DFT results

K3H2F [Immm] (under 1.5 GPa) was studied in SG4 (remark: without LO-TO splitting), where its highest zone-center phonon equals 731 cm⁻¹. CaMgSbH [P4/nmm] (in the unit cell of CaMgBiH) was studied in PET-OMAD-S (machine-learned potential) (remark: without LO-TO splitting), where its highest zone-center phonon equals 759 cm⁻¹. Ti3PtN [Pm-3m] was studied in DFT (r2SCAN) (remark: doubtful; without LO-TO splitting), where its highest zone-center phonon equals 669 cm⁻¹. TaIr7 [Fm-3m] was studied in GFN1-xTB (tight binding) (remark: without LO-TO splitting), where its highest zone-center phonon equals 152 cm⁻¹. ZrTe2 [R-3m] was studied in HSE06+D3(BJ) (remark: without LO-TO splitting), where its highest zone-center phonon equals 234 cm⁻¹. Within DFT (LDA), GaSe [Fm-3m] (remark: without LO-TO splitting) is found to have a highest zone-center phonon of 105 cm⁻¹. Measurements on GaSe (epsilon (2H) layered polytype, P-6m2) find a highest zone-centre phonon of 307.1 cm⁻¹ (294 K, Raman scattering). Ti3Mo2Zr3C8 [P3m1] was studied in PET-OMAD-S (machine-learned potential) (remark: without LO-TO splitting), where its highest zone-center phonon equals 757 cm⁻¹. SiC [C2/m] (-1.2% [100] uniaxial strain) was studied in PET-OMat-S (machine-learned potential) (remark: without LO-TO splitting), where its highest zone-center phonon equals 959 cm⁻¹. Experimentally, unstrained SiC (3-layer polytype, F-43m) has a highest zone-centre phonon of 795 cm⁻¹ (Raman). 1T-HfSe2 [P-3m1] (+1.6% uniaxial strain along [1-100], other dimensions held) was studied in HSE06+D3 (remark: without LO-TO splitting), where its highest zone-center phonon equals 224 cm⁻¹. AuGaSe2 [I-42d] was studied in DFT (r2SCAN) (remark: without LO-TO splitting), where its highest zone-center phonon equals 236 cm⁻¹. Within DFT (PBEsol), LaNiGe [P4/nmm] (remark: without LO-TO splitting) is found to have a highest zone-center phonon of 218 cm⁻¹. Cu2SiS3 [Cmc21] (-3% biaxial strain parallel to (001), zero out-of-plane strain) was studied in DFT (PBEsol) (remark: without LO-TO splitting), where its highest zone-center phonon equals 581 cm⁻¹. Within rev-vdW-DF2, NaSnP [P63mc] (remark: without LO-TO splitting) is found to have a highest zone-center phonon of 313 cm⁻¹. hexagonal MnCoGe (+2.4% biaxial strain parallel to (10-10), zero out-of-plane strain) was studied in DFT (r2SCAN) (remark: without LO-TO splitting), where its highest zone-center phonon equals 269 cm⁻¹. Within r²SCAN+D4, LiTlS [P3m1] (sheared by +2.25% between the [0001] and [1-100] axes) (remark: without LO-TO splitting) is found to have a highest zone-center phonon of 382 cm⁻¹. Within HISS, Co3Si [Pm-3m] ((111) biaxial strain, ε = -0.75%) (remark: without LO-TO splitting) is found to have a highest zone-center phonon of 332 cm⁻¹.